| Compound | Symmetry | System | Functional | Estimated Stokes shift of Ce³⁺ [eV] | Estimated width of each of Ce³⁺'s two emission bands at 300 K [meV] |
|---|---|---|---|---|---|
| strontium orthoborate (Sr3(BO3)2) | R-3c | - | an estimate of Ce³⁺'s light (PBEsol ΔSCF and a learned potential's force constants) | 0.30 | 219 |
| Ba2Ge5Si3O18 | P-6 | - | an estimate of Ce³⁺'s light (r2SCAN+U ΔSCF and a learned potential's force constants) | 0.28 | 214 |
| LaGdO3 | Pnma | - | an estimate of Ce³⁺'s light (r2SCAN+U ΔSCF and a learned potential's force constants) | 0.47 | 272 |
| Ca2Sr2Ba2RbH5S4 | C2/m | - | an estimate of Ce³⁺'s light (r2SCAN+U ΔSCF and a learned potential's force constants) | 0.36 | 327 |
| calcium aluminum oxide (Ca11Al14O32) | C2 | - | an estimate of Ce³⁺'s light (r2SCAN+U ΔSCF and a learned potential's force constants) | 0.88 | 400 |
| orthorhombic lanthanum yttrium oxide | Pnma | - | an estimate of Ce³⁺'s light (r2SCAN+U ΔSCF and a learned potential's force constants) | 0.34 | 229 |
| lanthanum lutetium oxide (LaLuO3) | R-3 | site: La1 | an estimate of Ce³⁺'s light (PBEsol ΔSCF and a learned potential's force constants) | 0.48 | 302 |
| K3GdB2O6 | Pnma | - | an estimate of Ce³⁺'s light (r2SCAN+U ΔSCF and a learned potential's force constants) | 0.16 | 168 |